{"compound": "Ge₄ScBi₃Te₁₀", "space_group": "#6", "system": "(001) biaxial strain, ε = +1.5%", "method": "r2SCAN", "lattice constant a [Å]": 9.829, "lattice constant b [Å]": 6.117, "lattice constant c [Å]": 10.01, "density [g/cm³]": 6.181, "mean distance to the nearest neighbour [Å]": 2.846, "shortest distance from Bi to its first shell of neighbours [Å]": 2.920}
{"compound": "MoTe₂", "system": "two-dimensional crystal", "method": "PBEsol", "lattice constant a [Å]": 3.359, "lattice constant b [Å]": 6.318, "mean distance to the nearest neighbour [Å]": 2.710, "height between the outermost atoms [Å]": 4.101, "shortest distance from Te to its first shell of neighbours [Å]": 2.673, "longest distance from Te to its first shell of neighbours [Å]": 2.800}
{"compound": "Li₂Gd₂SiGe", "space_group": "#59", "method": "PBE+U", "lattice constant a [Å]": 4.435, "lattice constant b [Å]": 14.47, "lattice constant c [Å]": 7.676}
{"compound": "MnFeNi2", "space_group": "Imm2", "method": "PBEsol", "lattice constant a [Å]": 3.486, "lattice constant b [Å]": 3.487, "lattice constant c [Å]": 6.994, "density [g/cm³]": 8.912, "mean distance to the nearest neighbour [Å]": 2.450, "shortest distance from Mn to its first shell of neighbours [Å]": 2.443}
{"compound": "MnCu₇Sb₄", "space_group": "#38", "method": "PBE", "lattice constant a [Å]": 4.033, "lattice constant b [Å]": 8.049, "lattice constant c [Å]": 12.42, "density [g/cm³]": 8.127, "mean distance to the nearest neighbour [Å]": 2.629}
{"compound": "Sb2Te3", "space_group": "R-3m", "method": "PBE+D3(BJ)", "lattice constant a [Å]": 4.272, "lattice constant c [Å]": 29.87, "density [g/cm³]": 6.610, "mean distance to the nearest neighbour [Å]": 3.034, "shortest distance from Sb to its first shell of neighbours [Å]": 3.006, "longest distance from Sb to its first shell of neighbours [Å]": 3.149, "lab value": "a = 4.264, c = 30.458 Å (302 K, diffraction), density 6.44 g/cm³ (298 K)"}
{"compound": "TaV₂MoO₆", "space_group": "#146", "system": "uniaxial strain ε = +0.5% along [0001]", "method": "PBE", "lattice constant a [Å]": 4.885, "lattice constant c [Å]": 15.42, "density [g/cm³]": 7.422, "mean distance to the nearest neighbour [Å]": 2.006, "shortest distance from Ta to its first shell of neighbours [Å]": 2.071, "longest distance from Ta to its first shell of neighbours [Å]": 2.149}
{"compound": "KAs₄O₆I", "space_group": "#191", "system": "(0001) biaxial strain, ε = +0.5%", "method": "PBE", "lattice constant a [Å]": 5.393, "lattice constant c [Å]": 9.565, "density [g/cm³]": 3.871, "mean distance to the nearest neighbour [Å]": 2.116, "shortest distance from As to its first shell of neighbours [Å]": 1.846, "longest distance from As to its first shell of neighbours [Å]": 1.846, "lab value": "unstrained KAs4O6I (P6/mmm): a = 5.281, c = 9.169 Å (X-ray diffraction)"}